DFT results

Task: estimate the r²SCAN result for the (010) surface of Na2AlNbO5 [Cc].
Answer: E_surf 1.2 J/m2

Task: estimate the linear response in PBEsol result for Ti2MoC2N [P6_3/mmc].
Answer: electron-phonon coupling constant λ 0.79

Q: What does Boltzmann equation in r²SCAN+U give for V2SiO4 [Fd-3m] (temperature: 300) (remark: without scattering by spins)?
A: The r2SCAN+U direction-averaged lattice thermal conductivity κ_L at 300 K is 42.5 W/m-K, the lowest directional κ_L at 300 K (r2SCAN+U, phonon BTE) is 42.46 W/m-K and the κ_lat anisotropy ratio (max/min) at 300 K from BTE calculations using r2SCAN with a Hubbard U correction is 1.00.

Q: What does HSE give for TeSe2 [P-3m1]?
A: The calculated band gap E_g is 0.3 eV.

Task: estimate the r²SCAN result for MnV2N3 (manganese vanadium nitride) [Cmcm].
Answer: formation energy -1.0 eV atom⁻¹

Q: What does r²SCAN give for the (105) surface plane of YNi2Si2 (yttrium nickel silicide) [I4/mmm] (spin-unpolarized)?
A: The workfunction is 3.9 eV.

Q: What does a learned potential, harmonic, on a structure that the potential relaxed and DFT didn't give for LaAg8Al4 intermetallic [I4/mcm] (element: La)?
A: The frequency of the softest zone-centre optic mode with a machine-learning interatomic potential (negative when imaginary) is 32 cm-1, the highest zone-centre mode wavenumber from an ML force field neglecting LO/TO splitting is 305 cm-1, the lowest vibrational wavenumber among modes that double the unit cell (machine-learned force field, negative when imaginary) is 26 cm-1, the MLIP minimum phonon frequency ω_min (negative if imaginary, otherwise 0) is 0 cm-1, the highest phonon frequency from a machine-learned interatomic potential is 306 cm-1 and the first moment of the normalised phonon DOS from a machine-learned potential is 147 cm-1.

When ZnO (P63mc) is measured, the electron mass is 0.25 m_e (bare mass, polaron effect removed, cyclotron resonance).
Q: What does HSE06 with spin-orbit coupling where it matters, over all directions give for zinc(II) oxide (ZnO)?
A: The average electron effective mass is 0.26 mₑ.

Task: estimate the r²SCAN result for thallium antimonide (TlSb) [Fm-3m].
Answer: ρ_calc 9.03 g cm⁻³, decomposition energy ΔE_d (compound minus competing phases) 206 meV/atom, atomization energy per atom 2.14 eV atom⁻¹ and DOS at E_F 0.62 per eV per atom

Q: What does r²SCAN+rVV10 give for In4S5 (indium sulfide) [C2/m]?
A: The volume per atom is 22 A^3/atom.

Q: What does r²SCAN give for marcasite-type OsP2 [Pnnm]?
A: The bulk modulus is 223 GPa.

Task: estimate the r²SCAN+rVV10 result for ZnBe4Te5 [R3m].
Answer: ρ_calc 5.22 g cm⁻³, decomposition energy ΔE_d (compound minus competing phases) 18 meV/atom and atomization energy per atom 3.43 eV atom⁻¹

Q: What does r²SCAN give for the (001) surface of ZnGe5As2 [P-4m2]?
A: The E_surf is 0.7 J/m2.

Measurements on LiCoO2 (R-3m) find a volume of 8.06 Å³/atom (diffraction).
Q: What does r²SCAN give for LCO (LiCoO2) [Pnma]?
A: The volume per atom is 8 A^3/atom.

Task: estimate the r²SCAN+rVV10 result for Mg4HgZn3Te8 [P-4].
Answer: bulk modulus 44 GPa

Task: estimate the HSE result for Li2PbMg3O6 [C2/m].
Answer: calculated band gap E_g 3.5 eV